Computed values

Formula & Space group & Case & Method & Remark & Calculated band gap Eg [eV] & experimental value \\
\hline
wurtzite GaN & P6_3mc & - & GW (G0W0 from PBE) & - & 2.93 & band gap = 3.4 eV (bulk) \\
ZrHf3O8 & P-4m2 & - & PBEsol & - & 4.33 & - \\
GaInSe2 & R3m & (0001) in-plane biaxial strain of +2% & HSE06@PBE & doubtful: a single step from semilocal orbitals may not be sound here & 0.00 & - \\
SnAuLi2 & F-43m & - & rev-vdW-DF2 & - & 0.00 & - \\
CuAgS & Cmcm & (100) in-plane biaxial strain of +2.25% & LDA & - & 0.00 & unstrained CuAgS (room-temperature orthorhombic (beta), Cmc21): band gap = 0.9 eV (optical diffuse reflectance) \\
VTiO4 & I-4m2 & 4 GPa & PBEsol & - & 0.00 & - \\
orthorhombic SnSrO3 & Pnma & - & BLYP & - & 1.89 & band gap = 4.16 eV \\
HfTiO4 & I-4m2 & at 10 GPa & PBE+U & - & 2.62 & HfTiO4 (orthorhombic, Pbcn): optical gap = 3.42 eV (film, annealed, indirect allowed transition, XPS Hf:Ti 0.38:0.62, optical absorption) \\
RbClF2 & R-3m & - & PBEsol+D3 & - & 3.46 & - \\
KLaTi2O6 & P4/mmm & - & optB88-vdW & - & 1.79 & - \\
LiInO & P4/mmm & (110) in-plane biaxial strain of +1.6% & PBE+D3(BJ) & - & 0.00 & - \\
Y3TiO6 & P-62m & -1% biaxial strain in the (0001) plane & HSE03 & - & 0.00 & - \\
δ′-Ti2N & I4_1/amd & -1.5% equibiaxial strain in (100), other strain components zero & LDA & - & 0.00 & - \\
GeSi3O8 & Immm & +3% equibiaxial strain in (010), other strain components zero & r2SCAN & - & 3.83 & - \\
rock-salt SrS & Fm-3m & - & LDA & - & 2.14 & band gap = 4.1 eV \\
Ge2AsF & Pmn2_1 & - & PBE0@PBE & - & 1.70 & - \\
calcite-type GaBO3 & R-3c & - & HSEsol & - & 6.12 & - \\
GaBO2S & Ima2 & +3.6% [010]/[001] shear strain & HSE06@PBE & - & 2.73 & - \\
Sc4YN5 & R-3m & (0001) in-plane biaxial strain of -4.5% & PBEsol & - & 0.00 & - \\
MgSnN2 & P3m1 & - & HSE06 & - & 0.61 & MgSnN2 (alloy, Fm-3m): band gap = 2.3 eV \\
rock-salt PbTe & Fm-3m & uniaxial strain ε = +2% along [001] & HSE06@PBE & - & 1.16 & unstrained PbTe (Fm-3m): band gap = 0.29 eV (bulk) \\
FeCoB & Ima2 & - & BLYP & - & 0.00 & - \\
SiO2 & P6222 & -3% biaxial strain in the (10-10) plane & revPBE & - & 5.94 & unstrained SiO2 (phase not stated): band gap = 9.0 eV (indirect) \\
ilmenite-type MgGeO3 & R-3 & - & r2SCANh & - & 5.27 & MgGeO3 (Pbca): optical gap = 5.68 eV (polycrystal, 295 K, diffuse reflectance) \\